First-principles data

Crystal & Space group & Case & Functional & Remark & Result & measured \\
\hline
ordered Mg$_{0.5}$Cd$_{0.5}$O & R3m, rhombohedral & - & SevenNet-0 (machine-learned potential) & - & volume 15 Å³ per atom & - \\
Mg$_{5}$ZnS$_{3}$Se$_{3}$ & R3, rhombohedral & - & MACE-MPA-0 (machine-learned potential) & - & bulk modulus 50 GPa & - \\
TiAg & Pmma, orthorhombic & +2.4% (010) biaxial strain & PBEsol+DMFT & - & largest lasting moment of a d shell in the paramagnet 0.639 μB; largest instantaneous moment of a d shell 1.796 μB; mass enhancement of the quasiparticles 1.566 & - \\
V$_{3}$Cu$_{2}$ & I4/mmm, tetragonal & 9 GPa & LDA & - & theoretical band gap 0.0 eV & - \\
FePd$_{3}$ & R-3m, rhombohedral & - & HISS & - & density of states within about 0.4 eV of the Fermi level 0.339 states/eV per atom; spin polarisation near the Fermi level -38.86 %; largest spin moment on one atom 3.918 μB & FePd3 (ordered, Pm-3m): ordered moment 3.1 μB (for Fe) \\
MgZn4S3Te2 & Cm & - & HSE06 & - & energy of formation -0.9 eV per atom & - \\
ordered Sn$_{0.25}$Ge$_{0.75}$Te$_{2}$ & P-4, tetragonal & - & PET-MAD-S 1.6 (machine-learned potential) & doubtful: it relaxed to a cell whose proportions differ from the given one's by over 8% & lowest optical phonon at the zone centre (negative if imaginary) 29.31 cm⁻¹ & - \\
ordered Zn$_{1.5}$Hg$_{0.5}$WO$_{4}$ & P1, triclinic & uniaxial strain ∥ [001]: -1.2% & PBEsol & - & energy relative to the unstrained cell 0.379 meV/atom; uniaxial stress, positive in tension -0.736 GPa & - \\
RbCrS$_{2}$ & R3m, rhombohedral & - & HSE12 & - & largest spin moment on one atom 3.068 μB & - \\
HgGaBr$_{4}$ & P-1, triclinic & - & rVV10 & - & mean electron mass 0.92 electron masses & - \\
Pt$_{3}$Ag$_{2}$Cu & P-3m1, trigonal & - & PBEsol & - & bulk modulus 208 GPa & - \\
Ag$_{2}$ZnSiO$_{4}$ & Pc, monoclinic & +1.5% (001) biaxial strain & HSE06 & - & lattice constant a 5.548 Å; lattice constant b 5.622 Å; lattice constant c 8.755 Å; density 5.802 g/cm³; mean distance to the nearest neighbour 1.856 Å; shortest distance from O to its first shell of neighbours 1.634 Å & Ag2ZnSiO4 (Pc): a = 5.42 Å (powder X-ray diffraction, on the paper's own axes) \\